{"compound": "PtNi3Si2", "space_group": "P-6m2", "method": "MACE-MPA-0 (machine-learned potential)", "formation energy [eV/atom]": -0.44}
{"compound": "Sr2AuAl", "space_group": "R3m", "system": "lattice fixed to that of Sr2RhAl", "method": "r2SCAN", "mean distance to the nearest neighbour [Å]": 2.921, "mean distance from the Au site to its 3 nearest neighbours [Å]": 2.472}
{"compound": "Ce2AgAuSi2", "space_group": "P3m1", "method": "mBEEF", "remark": "doubtful: the run may have ended in a false, metastable or unconverged electronic or spin state", "magnetic moment [μB/atom]": 0.35}
{"compound": "Mn6SiGeC2", "space_group": "I-42m", "system": "biaxially strained by +2% in the (001) plane", "method": "PBEsol", "remark": "doubtful", "volume [Å³/atom]": 10.7}
{"compound": "Hf3TiFe2", "space_group": "Amm2", "method": "rVV10", "density of states within about 0.2 eV of the Fermi level [states/eV per atom]": 1.105, "spin polarisation near the Fermi level [%]": -8.19, "largest spin moment on one atom [μB]": 0.430}
{"compound": "Sn2MnSe3S3", "space_group": "Cm", "method": "PBEsol", "largest spin moment on one atom [μB]": 2.991}
{"compound": "Ti2Ta5", "space_group": "R-3m", "method": "r2SCAN", "volume [Å³/atom]": 17.8}
{"compound": "Mn2Cr3AlS8", "space_group": "R-3m", "method": "PBEsol+DMFT", "largest lasting moment of a d shell in the paramagnet [μB]": 4.720, "largest instantaneous moment of a d shell [μB]": 4.751}
{"compound": "ZrCo2As2", "space_group": "P-3m1", "system": "on the lattice of ZrCo2P2", "method": "HSE06", "density of states within about 0.2 eV of the Fermi level [states/eV per atom]": 0.408}
{"compound": "NaCl-type InTe", "system": "-2% strain applied along the [110] axis", "method": "r2SCAN", "volume [Å³/atom]": 30.0, "experiment": "unstrained InTe (Fm-3m): volume = 29.22 Å³/atom (diffraction)"}
{"compound": "NbGe2", "space_group": "I4/mmm", "system": "+1.5% biaxial strain in the (001) plane", "method": "HSE06", "theoretical band gap [eV]": 0.00, "experiment": "unstrained NbGe2 (CrSi2 type, P6222): band gap = 0 eV (metallic, no gap)"}
{"compound": "CuAl3As2Se2", "space_group": "P-4m2", "method": "PBEsol", "bulk modulus [GPa]": 73}